GGA-PBEsol run on Hf3NbO8 (P-4m2) (remark: doubtful) finished: near-Fermi-level density of states (DOS, window half-width ≈ 0.4 eV) = 0.260 states/eV per atom
rev-vdW-DF2 run on monoclinic Bi2SbGaTe6 (#8) (remark: doubtful) finished: near-Fermi-level density of states (DOS, window half-width ≈ 0.2 eV) = 0.157 states/eV per atom
DFT-LDA run on cubic PdCo3Fe4 (#229), +3% uniaxial strain along [111], other dimensions held finished: avg. NN distance rNN = 2.452 Å, shortest center-to-vertex distance in the Fe coordination polyhedron = 2.452 Å, longest Fe bond length in the first coordination shell = 2.517 Å
PBE+D4 run on monoclinic AlLiK4F8 (#12) finished: average electron effective mass = 0.61 m0
r2SCAN+rVV10 run on monoclinic SnGeSSe (#6) finished: cell volume per atom = 24 Å³ per atom
PET-MAD-S 1.6 (machine-learned potential) run on trigonal Al2SrSi2 (#164) finished: cell volume per atom = 23 Å³ per atom
PET-OMat-S (machine-learned potential) run on trigonal Zn3Mg3S5Se (#156) finished: cell volume per atom = 22 Å³ per atom
rSCAN run on orthorhombic PbZnCd3SeTe4 (#21) finished: average electron effective mass = 0.20 m0
GGA-PBE run on WMoO6, sheet, +0.75% biaxial strain in its plane finished: energy relative to the unstrained structure = 1.585 meV/atom, average in-plane stress (tensile positive) = 2.135 N/m
PET-OMAD-S (machine-learned potential) run on tetragonal niobium phosphide (#109), -2% uniaxial strain along [110] (remark: without LO-TO splitting) finished: highest optical phonon frequency at Γ = 396 1/cm [experiment: unstrained NbP (I41md): highest zone-centre phonon = 391 cm⁻¹ (single crystal, Raman at room temperature)]
GW (G0W0@PBE) run on InS (C2/m), +1% biaxial strain in the (010) plane finished: calculated electronic band gap = 1.3 eV [experiment: unstrained InS (β, orthorhombic, Pnnm): band gap = 2.07 eV (indirect)]
GFN1-xTB (tight binding) run on monoclinic Ga6P4AsSb (#8) finished: Voigt–Reuss–Hill shear modulus = 33.79 GPa, VRH-averaged elastic modulus E = 86.26 GPa, Poisson's ratio from the Hill-averaged bulk and shear moduli = 0.276, HV (empirical estimate) = 5.103 GPa, aggregate compressional wave velocity VP = 5.032 km/s, vt (polycrystal) = 2.797 km/s
r2SCAN meta-GGA run on orthorhombic CdMn5O8 (#22) finished: max. atomic spin moment ms = 4.450 μ_B
DFT-LDA run on orthorhombic IrWO4 (#65), -1.6% uniaxial strain along [010] finished: lattice parameter a = 6.457 Å, lattice constant b = 6.522 Å, cell parameter along the c axis = 3.029 Å, crystallographic density Dx = 11.46 g/cm3, avg. NN distance rNN = 1.945 Å, shortest center-to-vertex distance in the Ir coordination polyhedron = 1.967 Å
MACE-MPA-0 (machine-learned potential) run on rhombohedral Ru2BiAsO6 (#146), at 6 GPa finished: cell volume per atom = 12 Å³ per atom
GGA-PBE run on InAl (R-3m) finished: lattice parameter a = 3.194 Å, cell parameter along the c axis = 14.98 Å, crystallographic density Dx = 5.338 g/cm3, avg. NN distance rNN = 3.104 Å
DFT-LDA run on Ga2O2Se (I4/mmm) finished: lowest optical phonon frequency at Γ (imaginary shown as negative) = -98.48 1/cm
r2SCAN meta-GGA run on Sr4VCr6O16 (Imm2) finished: net magnetic moment μ = 0.0 μ_B/atom
SevenNet-l3i5 (machine-learned potential) run on trigonal NbTi2CAs2 (#156) finished: lowest optical phonon frequency at Γ (imaginary shown as negative) = 78.76 1/cm
PET-MAD-S 1.6 (machine-learned potential) run on B1 silicon carbide, +2% biaxial strain in the (001) plane finished: cell volume per atom = 8 Å³ per atom [experiment: unstrained SiC (51-layer polytype, R3m): volume = 10.34 Å³/atom (diffraction)]
GGA-PBEsol run on cubic ZnMg3Se4 (#221) finished: B0 = 68 GPa
r2SCAN meta-GGA run on orthorhombic KCO2 (#55), +4.5% shear strain between [010] and [001] finished: calculated lowest direct bandgap = 3.178 eV
GGA-PBEsol run on monoclinic Ti2ZrGeO8 (#3), +1.5% uniaxial strain along [010] (remark: doubtful) finished: hole effective mass (harmonic mean over directions) = 3.613 m0
rigid-ion Morse (force field) run on tetragonal zirconium titanate (#119), -2.4% uniaxial strain along [110] finished: cell volume per atom = 13 Å³ per atom
MACE-MPA-0 (machine-learned potential) run on tetragonal ZnCuO2 (#123) finished: C44 = 65.17 GPa, Poisson's ratio from the Hill-averaged bulk and shear moduli = 0.400, aggregate compressional wave velocity VP = 5.857 km/s, vt (polycrystal) = 2.391 km/s, Debye temperature (elastic) = 375.7 K
GGA-PBE run on Mg2CdZn2O5 (R3m), R3m order with 10% unlike pairs finished: cell volume per atom = 13 Å³ per atom
r2SCAN meta-GGA run on orthorhombic V3TiO8 (#65) finished: net magnetic moment μ = 0.2 μ_B/atom
GGA-PBEsol run on trigonal Pb5Ge11 (#156), +2% biaxial strain in the (0001) plane finished: near-Fermi-level density of states (DOS, window half-width ≈ 0.4 eV) = 0.212 states/eV per atom, energy relative to the unstrained structure = 6.380 meV/atom, average in-plane stress (σxx + σyy)/2 (tensile > 0) = 1.754 GPa
PET-OMat-S (machine-learned potential) run on orthorhombic Al2Ni2ZrHf (#38), +2% biaxial strain in the (001) plane finished: energy relative to the unstrained structure = 8.423 meV/atom, average in-plane stress (σxx + σyy)/2 (tensile > 0) = 4.120 GPa
MACE-MPA-0 (machine-learned potential) run on monoclinic GaInLi2O4 (#10) finished: ΔEf = -1.9 eV/atom
WC run on trigonal NiCo2Fe3 (#164) finished: near-Fermi-level density of states (DOS, window half-width ≈ 0.2 eV) = 1.223 states/eV per atom, spin polarization near the Fermi level = -76.24 %, max. atomic spin moment ms = 2.714 μ_B
rev-vdW-DF2 run on monoclinic Al2B3N4P (#8), at 3 GPa finished: cell volume per atom = 11 Å³ per atom